First-principles data

1. Be$_{4}$CdSnS$_{6}$ (space group P2/m, No. 10): DFT (PBEsol) elastic Debye temperature 435.9 K
2. Sr$_{4}$Sb$_{2}$Se (space group I4/mmm, No. 139): DFT (r2SCAN) energy of formation -1.39 eV per atom
3. Ti$_{2}$SiMoC$_{4}$ (space group P3m1, No. 156): hybrid DFT (HSE06) (remark: doubtful: it includes the strain energy of another functional's geometry) energy of formation 0.00 eV per atom
4. Cs$_{2}$FeF$_{6}$ (space group P-3m1, No. 164), ferromagnetic order: DFT-LDA (remark: doubtful: it includes the strain energy of another functional's geometry) energy of formation -2.85 eV per atom
5. KBaSb (space group F-43m, No. 216): PET-MAD-S 1.6+D3(BJ) (machine-learned potential) shear modulus (Hill average) 11.10 GPa, Young's modulus (Hill average) 28.27 GPa, elastic constant C11 39.56 GPa, elastic constant C12 11.44 GPa, elastic constant C44 9.47 GPa, Poisson's ratio (Hill average) 0.274
6. silicon dioxide (space group Ama2, No. 40), under 4 GPa pressure: hybrid DFT (HSE06) longest distance from O to its first shell of neighbours 1.610 Å, change in volume -12.12 %
7. Ti$_{2}$CrRuN$_{4}$ (space group P3m1, No. 156): DFT (r2SCAN) density of states within about 0.2 eV of the Fermi level 0.615 states/eV per atom
8. CrFe$_{2}$Ru (space group I-4m2, No. 119): RPA@PBEsol (remark: doubtful: it includes the strain energy of another functional's geometry) energy relative to the I4/mmm structure -9.15 meV/atom
9. Li8Sn (space group I4/mmm): PET-OMat-S (machine-learned potential) volume 18.9 Å³ per atom
10. Ti$_{2}$Ag (space group I4/mmm, No. 139): DFT (PBEsol) energy of formation -0.08 eV per atom [experiment: formation enthalpy = -6.901 kJ/mol (powder, direct synthesis calorimetry)]
11. RuCoNi$_{2}$Si$_{8}$ (space group R-3m, No. 166), uniaxially strained by -1% along [1-100]: MACE-MPA-0 (machine-learned potential) energy relative to the unstrained cell 0.409 meV/atom, uniaxial stress, positive in tension -0.953 GPa
12. MgGa$_{2}$Te$_{4}$ (space group P-42m, No. 111): DFT (PBEsol) median energy of the optical transitions 3.728 eV
13. Ca$_{4}$Hf$_{3}$O$_{10}$ (space group I4/mmm, No. 139): hybrid DFT (HSE06) computed band gap 5.12 eV
14. C$_{3}$H$_{9}$Br$_{2}$IS (space group C2/c, No. 15), under 4 GPa pressure: DFT (r2SCAN) (remark: without LO-TO splitting) top optical phonon 3231 cm⁻¹
15. Ca$_{4}$ZnTe$_{4}$S (space group Immm, No. 71): DFT (PBEsol) computed smallest direct gap 1.321 eV
16. BaYMn$_{4}$P$_{4}$ (space group P4/mmm, No. 123), under 1.5 GPa pressure: DFT (PBEsol) net moment 0.53 μB per atom
17. NbPt$_{2}$Ni (space group I4/mmm, No. 139): rev-vdW-DF2 density of states within about 0.2 eV of the Fermi level 0.504 states/eV per atom, mean Fermi velocity 4.327 10⁵ m/s
18. Sr$_{2}$AuSb (space group Fm-3m, No. 225): DFT (PBEsol) computed smallest direct gap 0.668 eV
19. wolframite-type magnesium tungsten oxide (space group P2/c, No. 13): DFT (PBEsol) mean electron mass 2.27 electron masses
20. MgScPt4Si2 (space group Amm2): DFT (PBEsol) density of states within about 0.2 eV of the Fermi level 0.299 states/eV per atom
21. Pb$_{2}$Cd$_{4}$Se$_{3}$Te$_{3}$ (space group Cm, No. 8): PBEsol+D3(BJ) (remark: doubtful: it includes the strain energy of another functional's geometry) energy of formation -0.24 eV per atom
22. K$_{2}$MnI$_{6}$ (space group Fm-3m, No. 225): SevenNet-l3i5 (machine-learned potential) energy of formation -0.94 eV per atom
23. Ta7Ni (space group I4/mmm), at 4.5 GPa: optB88-vdW density of states within about 0.2 eV of the Fermi level 0.733 states/eV per atom
24. Ta$_{6}$VFe (space group Fmmm, No. 69): DFT (PBEsol) volume 16.1 Å³ per atom